Computed values

Formula, Space group, Case, Theory, Remark, Result, measured
TlGaAl₂Sb₄, P4̄m2, -, PET-OMat-S (machine-learned potential), -, volume per atom 32 Å³ per atom, -
ordered Si₀.₅Ge₀.₅, Pmma, biaxially strained by +3% in the (010) plane, AM05, without LO-TO splitting, top zone-centre optical mode 440 cm-1, "Si0.5Ge0.5 (diamond-type random alloy, Fd-3m): highest zone-centre phonon 490 cm⁻¹ (film, 300 K, Raman scattering)"